Simulation summary

NaSO4 (space group P-1) was studied in r²SCAN, where its calculated bandgap equals 4.41 eV.
UCa2P2O10 (space group C2/m) was studied in ωB97X, where its calculated bandgap equals 9.66 eV.
Within HSE, ordered In0.25Ga0.75Sb0.75As0.25 (space group R3m) (uniaxial strain ε = -2% along [11-20]) is found to have a calculated bandgap of 0.49 eV.
Within GGA-PBEsol, SrNa2Se2 (space group P-3m1) (+2% (11-20) biaxial strain) is found to have a calculated bandgap of 2.18 eV.
In2Sn2Te5 (space group P-3m1) was studied in HSE, where its calculated bandgap equals 0.00 eV.
Within r²SCAN, Ru3PtAl4 (space group R-3m) is found to have a calculated bandgap of 0.00 eV.
Within rev-vdW-DF2, CoSe2 (cobalt diselenide) (space group C2/m) (under 9 GPa) is found to have a calculated bandgap of 0.00 eV. Experimentally, CoSe2 (Pa-3) at ambient pressure has a band gap of 0 eV (a metal, no gap).
Within PBE0-1/3, ordered Cd2Ge0.5Si0.5O4 (space group P2/m) (+0.8% (010) biaxial strain) is found to have a calculated bandgap of 3.80 eV.
ordered Mg0.2Zn0.8O (space group Immm) (+2% (001) biaxial strain, out-of-plane dimension fixed) was studied in r²SCAN, where its calculated bandgap equals 1.77 eV. In the lab, Mg0.2Zn0.8O (alloy, wurtzite, P63mc) shows an optical gap of 3.75 eV (film, 300 K, nominal composition, Mg fraction 0.1725 by EDX, Tauc plot of absorption).
In5Pd8Ni (space group Amm2) was studied in PBEsol+DMFT, where its calculated bandgap equals 0.00 eV.
MgCN2 (magnesium carbodiimide) (space group R-3m) was studied in GW (G0W0 from PBE), where its calculated bandgap equals 6.25 eV.
orthorhombic CuSrO2 was studied in PBEsol+DMFT, where its calculated bandgap equals 1.49 eV. Experiment gives it an optical gap of 1.42 eV (roughly, for light polarised along the Cu–O chains, at 300 K, by optical absorption and photoreflectance, on a single crystal).
Cr2MoTaC2 (space group Pm) was studied in r²SCAN, where its calculated bandgap equals 0.00 eV.
Pd7Co (space group Fm-3m) was studied in HSE, where its calculated bandgap equals 0.00 eV.
Nb4Ir4Ga2BiSb (space group I-4) (+4.5% shear strain between [110] and [001]) was studied in GGA-PBEsol, where its calculated bandgap equals 0.34 eV.
C8H10 (space group Pbca) (-1.5% (100) biaxial strain) was studied in rVV10, where its calculated bandgap equals 5.33 eV.